Computed values

CsRb2Au3As2 [C2/m, No. 12] by PET-MAD-S 1.6 (machine-learned potential) → volume per atom 31.0 Å3/atom
Ca3PdAg2 [P4/mmm], Au substituting for Pd, 1 in 4 by vdW-DF-cx → D(E) averaged from about 0.4 eV below to about 0.4 eV above EF 0.579 states/eV per atom
RbAuCl4 [C2/c] by EV93 → computed width of the largest electronic gap close to EF 2.232 eV, computed gap between the highest occupied and lowest unoccupied levels 2.232 eV; vs expt.: optical gap = 2.37 eV (layered ABX4 type, monoclinic, powder absorption spectroscopy)
Zr3TiO8 [Cmmm], (100) surface, 10.1 Å film by LDA → E_vac − E_VBM 7.50 eV